Calculated properties

Formula & Symmetry & System & experiment & Functional & Remark & Result \\
\hline
Mg₂GeZnO₄ & No. 160 & - & - & HSE03 & - & theoretical direct gap E_g,dir 3.016 eV \\
HfZr2TaSi4 & Pmmm & at 3 GPa & - & DFT (PBEsol) & - & longest Zr bond length in the first coordination shell 3.022 angstrom; change in cell volume -2.207 % \\
NiCo₈Fe & No. 156 & - & - & PET-OMat-S (machine-learned potential) & - & bulk modulus K 136 GPa \\
BiAuH₄ & No. 65 & - & - & r²SCAN+D3(BJ) & - & mean atomic volume 12.6 Å3/atom \\
Sb2AlAs3 & I-4m2 & on the lattice of In2AlAs3 & - & DFT (PBEsol) & - & density of states within about 0.2 eV of the Fermi energy 0.409 states/eV per atom \\
Ge4SSe3 & Pm & -1% biaxial strain in the (001) plane & GeS0.25Se0.75 (alloy, Pnma): band gap = 1.27 eV (nanostructure, diffuse reflectance) & HSE06@PBE & - & theoretical energy band gap 1.09 eV \\
Pr2CuO4 & I4/mmm & - & - & revTPSS & - & net magnetic moment μ 0.50 μB per atom \\
ScPtSb & F-43m & on the lattice of ScNiSb & - & GW (G0W0 from PBEsol) & - & theoretical energy band gap 1.02 eV \\
hexagonal close-packed zinc & - & - & volume = 15.21 Å³/atom (diffraction) & SevenNet-l3i5 (machine-learned potential) & - & mean atomic volume 15.5 Å3/atom \\
CsCNS & No. 62 & +1% biaxial strain in the (001) plane, other dimensions held & - & PBE+D3(BJ) & - & electron effective mass 0.90 m_e \\
ordered InP₀.₅As₀.₅ & No. 115 & - & - & DFT (PBEsol) & without LO-TO splitting & highest Γ-point phonon frequency 293 cm⁻¹ \\
TiZrRuN₃ & No. 156 & on the lattice of HfZrTiN3 & - & LAK & - & density of states within about 0.2 eV of the Fermi energy 0.451 states/eV per atom \\
PbSnMgBr₆ & No. 149 & - & - & DFT (PBEsol) & without LO-TO splitting & highest Γ-point phonon frequency 201 cm⁻¹ \\
W₂CuO₆ & No. 225 & - & - & DFT (PBEsol) & - & density of states within about 0.2 eV of the Fermi energy 0.164 states/eV per atom \\
8H-zinc sulphide & No. 186 & +1% uniaxial strain along [0001] & unstrained ZnS (8H, P63mc): a = 3.82, c = 24.96 Å; unstrained ZnS (hexagonal, P63mc): density = 4.09 g/cm³ & r2SCAN meta-GGA & - & cell parameter a 3.799 angstrom; unit cell dimension c 25.15 angstrom; mass density 4.117 g/cm³; average nearest-neighbour interatomic distance 2.335 angstrom; shortest Zn nearest-neighbour distance 2.335 angstrom; longest Zn bond length in the first coordination shell 2.345 angstrom \\
LiMg₇ & No. 187 & -1% biaxial strain in the (0001) plane & - & vdW-DF-C09 & - & mean atomic volume 21.7 Å3/atom \\
ordered Mg₀.₃₇₅Zn₀.₆₂₅O & No. 6 & +1.5% shear strain between [001] and [010] & - & rigid-ion Morse (force field) & - & strain energy 0.307 meV/atom; τ_shear 0.559 GPa \\
Li₅NCl₂ & No. 166 & +1.5% uniaxial strain along [1-100], other dimensions held & - & PET-MAD-S 1.6 (machine-learned potential) & - & strain energy 0.810 meV/atom; uniaxial tensile stress (negative in compression) 1.238 GPa \\
ZrTiN2 & R-3m & -3.6% uniaxial strain along [11-20] & - & DFT (PBE) & - & strain averaged over the two transverse directions 0.938 % \\
GaYN₂ & No. 115 & +1.5% uniaxial strain along [001] & - & GW (G0W0 from PBE) & - & theoretical direct gap E_g,dir 2.326 eV \\
PZO & No. 38 & +2.25% shear strain between [001] and [010] & - & DFT (PBE) & - & average nearest-neighbour interatomic distance 2.111 angstrom; shortest Pb nearest-neighbour distance 2.384 angstrom; longest Pb bond length in the first coordination shell 2.699 angstrom \\
NiBrI & No. 160 & +1% biaxial strain in the (0001) plane & - & rev-vdW-DF2 & - & cell parameter a 3.835 angstrom; unit cell dimension c 18.23 angstrom; mass density 5.697 g/cm³; average nearest-neighbour interatomic distance 2.630 angstrom; shortest Ni nearest-neighbour distance 2.603 angstrom; longest Ni bond length in the first coordination shell 2.682 angstrom \\
simple cubic tin & - & - & Sn (tetragonal, I41/amd): Poisson's ratio = 0.33 (298 K) & DFT (PBE) & - & Poisson's ratio (Hill) 0.368 \\
SnGeSi & No. 44 & +1% uniaxial strain along [100] & - & DFT (PBE) & doubtful & density of states within about 0.2 eV of the Fermi energy 0.079 states/eV per atom \\